BaF2 in P4/nmm, compare: structure
functional: LDA
V_LDA: 16.73 Å³/atom
LDA-calculated formation enthalpy ΔHf at 0 K: -4.070 eV per atom
experiment: BaF2 (Fm-3m): volume 19.86 Å³/atom (diffraction), formation enthalpy -286.9 kcal/mol (single crystal, 298 K)

LiLuO2 in I41/amd, compare: structure
functional: LDA
V_LDA: 11.28 Å³/atom
LDA-calculated formation enthalpy ΔHf at 0 K: -3.238 eV per atom

Cu2MgO4 in Fd-3m, compare: mixture
functional: LDA
V_LDA: 9.90 Å³/atom
LDA-calculated formation enthalpy ΔHf at 0 K: -1.257 eV per atom
largest magnetic moment on any atom from DFT-LDA: 0.87 Bohr magnetons

Sr4GeO6 in R-3c, compare: mixture
functional: LDA
V_LDA: 13.78 Å³/atom
LDA-calculated formation enthalpy ΔHf at 0 K: -2.881 eV per atom

CrB3P5 in P3m1, compare: mixture
functional: LDA
V_LDA: 12.14 Å³/atom
LDA-calculated formation enthalpy ΔHf at 0 K: -0.440 eV per atom

Hf3Ta2Ge3C in P63/mcm, compare: elements
functional: LDA
V_LDA: 15.40 Å³/atom
LDA-calculated formation enthalpy ΔHf at 0 K: -0.822 eV per atom

BaRh2Zn in R-3m, compare: structure
functional: LDA
V_LDA: 17.94 Å³/atom
LDA-calculated formation enthalpy ΔHf at 0 K: -0.291 eV per atom

TiCoB in P-62m, compare: mixture
functional: LDA
V_LDA: 9.71 Å³/atom
LDA-calculated formation enthalpy ΔHf at 0 K: -0.799 eV per atom

Ba3Y2UO9 in P63/mmc, compare: mixture
functional: LDA
V_LDA: 16.31 Å³/atom
LDA-calculated formation enthalpy ΔHf at 0 K: -3.465 eV per atom

VWC2 in P63/mmc, compare: mixture
functional: LDA
V_LDA: 9.43 Å³/atom
LDA-calculated formation enthalpy ΔHf at 0 K: -0.400 eV per atom

Zr2AlN in P63/mmc, compare: mixture
functional: LDA
V_LDA: 15.77 Å³/atom
LDA-calculated formation enthalpy ΔHf at 0 K: -1.303 eV per atom